According to HSE06@PBE, orthorhombic Cl₂Zn(100) surface (6.4 Å film) has an ionization potential of 8.53 eV.

According to r2SCAN, orthorhombic Al₂Ga₃Sb₅ (No. 44) has an enthalpy of formation of -0.24 eV atom⁻¹.

According to r2SCAN, the (110) surface of Cs2PtH3F3 (Fmm2) (9.3 Å film) has a slab thickness between the outermost nuclei of 8.665 Å and a closest atom–atom distance of 1.535 Å.

At the revTPSS level, a neutral O self-interstitial in trirutile MgO₆Sb₂ (36-atom cell) shows a computed width of the largest electronic gap close to E_F of 1.680 eV and a computed energy separation between the highest filled and lowest empty states of 1.680 eV. In the lab, undoped MgO6Sb2 (P42/mnm) shows an optical gap of 4.3 eV (powder, optical).

At the LDA level, a (010) film of NiTi (about 10 Å thick) shows an E_vac − E_F of 4.53 eV.

According to rev-vdW-DF2, a substitutional Sb impurity at the Te site (next to 3 Ta) in hexagonal TaTe₄W (No. 187) (25% Sb) (remark: doubtful: the average over energy may be far from the value at the Fermi level itself, and can even change the other way) has a near-Fermi-level density of states (DOS, window half-width ≈ 0.4 eV) of 0.449 states/eV per atom.

According to LDA, Mn substituting for Cu (next to 6 Cu and 6 Rh) in Rh3AgCu4 (P3m1) (25% Mn) has a near-Fermi-level density of states (DOS, window half-width ≈ 0.4 eV) of 0.828 states/eV per atom and a net spin magnetic moment per cell of 0.001 μB.

At the PBE+D3(BJ) level, monoclinic Al₃As₂Ga₃P₄ (No. 8) shows a harmonic average of the effective mass of holes over crystal directions of 0.253 mₑ.

At the PET-OMat-S (machine-learned potential) level, HfZrNbN3 (I4mm) shows a min. optical phonon freq. at Γ (imag. as negative) of 116.4 1/cm.

At the LDA level, a neutral Al vacancy in cubic Al₂Y (No. 227) (24-atom cell) shows a near-Fermi-level density of states (DOS, window half-width ≈ 0.4 eV) of 0.636 states/eV per atom.

At the SCAN level, a substitutional Li impurity at the Ge site in a sheet of GeO₃Ti (1 in 6) shows a net spin magnetic moment per cell of 1 μB and a maximum local spin moment of 0.326 μB.

According to r2SCAN, the (001) facet of lautite (AsCuS) (8.0 Å film) has a near-Fermi-level density of states (DOS, window half-width ≈ 0.2 eV) of 0.527 states/eV per atom.

At the PBE+D4 level, monoclinic GaInSb₂(010) surface (No. 8) (5.7 Å film) (remark: doubtful: it includes the strain energy of another functional's geometry) shows a surface energy γ of 0.46 J m⁻².

According to PBE, wurtzite OZn(10-10) surface (No. 186) (8.5 Å film) has an electron affinity χ of 4.80 eV. Measurements on the (10-10) surface of OZn (P63mc) find an electron affinity of 4.6 eV ((10-10) face).

According to r2SCAN, Sb substituting for Zn (site 2 of 2) in MgZn3Te4 (Pmm2) (1 in 12) has a cell parameter a of 4.418 Å, a unit-cell edge length b of 8.745 Å, a c-axis lattice parameter of 6.356 Å, a mean distance between the dopant and its 4 nearest neighbours of 3.047 Å and a relative change in volume per atom of 2.909 %.

According to LDA, Li substituting for Mg (site 1 of 2) in clinopyroxene MgGeO3 (C2/c) (12.5% Li) has a net spin magnetic moment per cell of 1 μB and a maximum local spin moment of 0.242 μB.

According to PBE, a sheet of SSe₂Sn₄Te₅ (remark: doubtful: it includes the strain energy of another functional's geometry) has an enthalpy of formation of -0.11 eV atom⁻¹.

According to HSE06, Bi2Sb2S3Te3 (Cm) has a computed E_g (direct) of 0.339 eV.

According to r2SCAN, a neutral Ga vacancy (next to 3 As and 1 Sb) in Ga3PAsSb (P3m1) (24-atom cell, from the pure elements) (remark: doubtful: it includes the strain energy of another functional's geometry) has a defect formation energy of 3.20 eV.

According to HSE06+D3(BJ), the (11-20) surface of Cd2PCl (R3m) (10.8 Å film) has an electron affinity χ of 3.69 eV.

According to PBEsol, a neutral K vacancy in orthorhombic KLi₂NaTe₂ (No. 51) (24-atom cell) has a mean radial shift ⟨Δr⟩ of the defect's first neighbours (negative if inward) of -0.044 Å and a maximum host-atom displacement Δr_max of 0.187 Å.

At the LDA level, Ti2WMoSe4Te3S (Pm) (remark: doubtful: it includes the strain energy of another functional's geometry) shows an E_mix (ref. W₃MoSe₄Te₃S and Ti₃MoSe₄Te₃S, both Pm) of 25.20 meV per atom.

At the PBE+D3(BJ) level, a sheet of InTe (P63/mmc) (3 layers) shows a computed E_g (direct) of 0.821 eV. In experiments on InTe (P63/mmc), the band gap is 2.1 eV (film, 1 layer, scanning tunnelling spectroscopy).

At the HSE06+D3(BJ) level, zinc-blende AlAs(110) surface (12.2 Å film) shows a computed band gap of 1.72 eV. As measured, bulk AlAs (zinc blende, F-43m) has a band gap of 2.2 eV (300 K).